| compound | symmetry | system | measured | method | remark | result |
|---|---|---|---|---|---|---|
| ScSbSe | - | slab cut parallel to the (110) plane, about 11 Å thick (on the ordered crystal's own axes), with In for the outermost Sc | - | MS-B86bl | - | density of states within about 0.2 eV of the Fermi level 0.451 states/eV per atom |
| Fe<sub>4</sub>AlSi<sub>3</sub> | No. 123 | Sn atom occupying an Al lattice site, 1 in 4 | - | DFT-r2SCAN | - | lattice constant a 3.908 Å; lattice constant c 5.552 Å; mean distance from the doped site to its 8 nearest neighbours 2.460 Å; change in volume per atom 2.163 % |
| CoSn<sub>2</sub> | No. 140 | - | volume = 18.42 Å³/atom (diffraction) | DFT-r2SCAN | - | volume 18 Å³/atom |
| TlCrOsO<sub>6</sub> | No. 149 | (11-20) slab, 5.1 Å film | - | HISS | - | electron affinity 4.3 eV |
| Sc2GaAl2N5 | R3m | neutral Al vacancy (site 1 of 2), 40-atom cell, from the pure elements | - | DFT-PBEsol | doubtful | formation energy 7.9 eV |
| Mg<sub>2</sub>Cd<sub>3</sub>STe<sub>4</sub> | No. 160 | (11-20) slab, 6.7 Å film | - | DFT-HSE06 | - | calculated smallest direct gap 2.637 eV |
| ZrMoN<sub>2</sub> | No. 187 | P atom occupying a N lattice site (next to 3 Mo and 2 Zr), 1 in 16 | - | DFT-HSE06 | - | substitution energy 1.2 eV |
| β-ZrSi | No. 63 | In atom occupying a Si lattice site, 1 in 12 | - | DFT-HSE06 | - | density of states within about 0.4 eV of the Fermi level 0.254 states/eV per atom |
| Pt<sub>6</sub>Ga<sub>8</sub>Si | No. 148 | - | - | PET-MAD-S 1.6 (machine-learned potential) | without LO-TO splitting | highest zone-center phonon 309 cm-1 |
| YNp<sub>3</sub>H<sub>8</sub> | No. 221 | - | - | DFT-PBEsol | - | bulk modulus 84 GPa |
| stannite-type Cu<sub>2</sub>ZnGeSe<sub>4</sub> | - | - | - | LAK | - | calculated gap between filled and empty levels 0.381 eV |
| MgOsO<sub>4</sub> | - | slab cut parallel to the (010) plane, about 13 Å thick ({110} on the underlying tetragonal axes), with S for the outermost O | - | HISS | doubtful: the result may have an error that comes from the set-up or the analysis | largest spin moment on one atom 0.971 μB |
| Fe3C-type Pt<sub>3</sub>Si | - | Al atom occupying a Si lattice site, 1 in 8 | - | PET-OMAD-S (machine-learned potential) | - | substitution energy -0.5 eV |
| wolframite-type NiMoO<sub>4</sub> | - | Cd atom occupying a Ni lattice site, 1 in 4 | - | GAM | not the ground state | net spin moment of the cell 6 μB; largest spin moment on one atom 1.520 μB |
| Cd<sub>5</sub>STe<sub>4</sub> | No. 8 | As atom occupying a Te lattice site (site 4 of 4), 1 in 12 | - | DFT-r2SCAN | - | lattice constant a 14.98 Å; lattice constant b 4.500 Å; lattice constant c 11.08 Å; mean distance from the doped site to its 4 nearest neighbours 2.595 Å; change in volume per atom -1.583 % |
| Hf<sub>5</sub>Zr<sub>2</sub>N<sub>7</sub> | No. 139 | C atom occupying a N lattice site (site 2 of 4), 14.3% C | - | DFT-PBEsol | - | density of states within about 0.4 eV of the Fermi level 0.280 states/eV per atom |
| Ta<sub>2</sub>W<sub>2</sub>Se<sub>5</sub>Te<sub>3</sub> | No. 1 | - | - | r2SCAN+rVV10 | - | density of states within about 0.4 eV of the Fermi level 0.434 states/eV per atom |
| TiCr<sub>2</sub> | No. 227 | Si atom occupying a Ti lattice site, 1 in 8 | - | DFT (LDA) | doubtful: it includes the strain energy of another functional's geometry | substitution energy 0.0 eV |
| WMo<sub>3</sub>Se<sub>4</sub>Te<sub>4</sub> | No. 8 | two-dimensional (2D) nanosheet, 3 layers | - | DFT (LDA) | doubtful | electron affinity 5.3 eV |
| InAl<sub>6</sub>P<sub>4</sub>As<sub>3</sub> | No. 160 | neutral interstitial H atom, 42-atom cell, from the pure elements | - | DFT-PBEsol | doubtful: it relaxed to a cell whose proportions differ from the given one's by over 8% | formation energy 1.6 eV |
| Sc<sub>5</sub>PtIn<sub>4</sub> | No. 123 | - | - | PET-OMat-S (machine-learned potential) | - | lowest optical phonon at the zone centre (negative if imaginary) 42.15 cm⁻¹ |
| Y<sub>3</sub>Ag<sub>8</sub> | No. 12 | (110) slab, 7.6 Å film | - | HISS | doubtful: it includes the strain energy of another functional's geometry | surface energy 0.9 J/m2 |
| Ba<sub>3</sub>Mg<sub>4</sub>Au<sub>4</sub> | No. 71 | neutral interstitial B atom, 33-atom cell | - | DFT-PBEsol | - | density of states within about 0.4 eV of the Fermi level 0.557 states/eV per atom |
| ZrMo<sub>2</sub>VS<sub>8</sub> | No. 44 | W atom occupying a Mo lattice site, 1 in 4 | - | BEEF-vdW | - | density of states within about 0.4 eV of the Fermi level 0.237 states/eV per atom; spin polarisation near the Fermi level 48.91 %; net spin moment of the cell 2.269 μB; largest spin moment on one atom 0.915 μB |